Pb2SSe (space group Pmm2) / DFT (PBE) / lowest optical phonon frequency at Γ (imaginary shown as negative) -34.92 1/cm
Ga2AlN3 (space group P63mc), +1.12% shear strain between [0001] and [11-20] / PBE0@PBE / calculated VBM–CBM gap 4.5 eV; vs lab value: Ga2AlN3 (alloy, P63mc): band gap 4.09 eV (film, photoluminescence peak)
TaNbCN (space group Pm), +2% biaxial strain in the (001) plane / DFT (PBEsol) / distance from Nb to its farthest first-shell neighbor 2.297 Å / (001) out-of-plane strain -1.092 %
InAl3C3 (space group P-6m2) / DFT-LDA / length of lattice vector a 3.376 Å / c-axis lattice parameter 9.357 Å / ρ 4.166 g/cm3 / mean nearest-neighbor separation 2.002 Å / shortest center-to-vertex distance in the C coordination polyhedron 1.949 Å / distance from C to its farthest first-shell neighbor 2.115 Å
CsLuMn2O6 (space group P-6m2) / SCAN (remark: doubtful: it includes the strain energy of another functional's geometry) / enthalpy of formation -2.0 eV/atom
cadmium(II) iodide, two-dimensional crystal / PBEsol+D3(BJ)+SOC (remark: without LO-TO splitting) / highest Γ-point phonon frequency 177 1/cm
ordered Hf0.5Ti0.5O2 (space group I41/amd) / PBE0 / calculated VBM–CBM gap 6.0 eV; vs lab value: Hf0.5Ti0.5O2 (orthorhombic, Pbcn): optical gap 3.42 eV (nanostructure, nanocrystalline sputtered film, allowed indirect transition, optical transmission)
NbRuB (space group P-62m), -1.5% uniaxial strain along [11-20] / DFT (PBE) / volume 12 Å³/atom
ZnSnO3 (space group R3c), -2.4% biaxial strain in the (0001) plane / PW91 / hole effective mass m_h* harmonically averaged over directions 1.781 m_e
body-centered tetragonal indium / DFT (PBE) / volume 27 Å³/atom; vs lab value: volume 26.02 Å³/atom (diffraction)
Cs2PdI6 (space group Fm-3m), +2% uniaxial strain along [110] / DFT (PBEsol) / lowest optical phonon frequency at Γ (imaginary shown as negative) 26.16 1/cm
CsNiP3O9 (space group P-6c2) / r2SCAN meta-GGA / maximum spin magnetic moment on a single atom 1.770 μ_B